How well do first-principles methods describe Ce(IO3)4 (P42/n)?

Volume
- calculated, r2SCAN+rVV10: 14.98 Å³/atom
- measured: 15.34 Å³/atom (diffraction)